* ordered Mg₀.₂Cd₀.₈Se (I-4, #82): HSE06 calculated minimum direct band gap 1.94 eV
* La₂CdO₄ (C2/m, #12): HSE06 calculated minimum direct band gap 3.77 eV, calculated SOC-corrected band gap 3.77 eV, mass density 6.16 g/cm³, ΔE vs. competing phases 28 meV atom⁻¹
* KSrP (Pnma, #62): HSE06 calculated minimum direct band gap 2.18 eV, calculated SOC-corrected band gap 2.18 eV, mass density 2.73 g/cm³, ΔE vs. competing phases -38 meV atom⁻¹
* forsterite (Mg₂SiO₄) (Pnma, #62): HSE06 calculated minimum direct band gap 6.70 eV, mass density 3.23 g/cm³, ΔE vs. competing phases -31 meV atom⁻¹; vs measured: band gap 8.4 eV (forsterite, single crystal), density 3.222 g/cm³ (300 K)
* CsHgSbSe₃ (Cmc2₁, #36): HSE06 calculated minimum direct band gap 1.85 eV, calculated SOC-corrected band gap 1.47 eV; vs measured: CsHgSbSe3 (Cmcm): band gap 1.6 eV (powder, diffuse reflectance); CsHgSbSe3 (orthorhombic): band gap 1.65 eV
* BiMg₂O₄ (C2/m, #12): HSE06 calculated minimum direct band gap 1.49 eV, calculated SOC-corrected band gap 0.54 eV
* Ag₂BeSnS₄ (I-4, #82): HSE06 calculated minimum direct band gap 2.09 eV, calculated SOC-corrected band gap 2.09 eV
* HeSr₃Al₂O₆ (I4/mmm, #139): HSE06 calculated minimum direct band gap 6.05 eV, calculated SOC-corrected band gap 5.16 eV
* Al₈Te₁₂S₃ (C2/c, #15): HSE06 calculated minimum direct band gap 1.04 eV, calculated SOC-corrected band gap 0.99 eV
* La₁₂In₂₀O₄₇Te (P1, #1): HSE06 calculated minimum direct band gap 2.33 eV, calculated SOC-corrected band gap 2.19 eV, mass density 6.62 g/cm³, ΔE vs. competing phases 69 meV atom⁻¹
* Ag2HgSiSeS3 (Pc): HSE06 calculated minimum direct band gap 1.97 eV, calculated SOC-corrected band gap 1.93 eV
* Ti3Sn2O10 (Cmm2): HSE06 calculated minimum direct band gap 3.46 eV, calculated SOC-corrected band gap 3.46 eV, mass density 5.45 g/cm³, ΔE vs. competing phases 46 meV atom⁻¹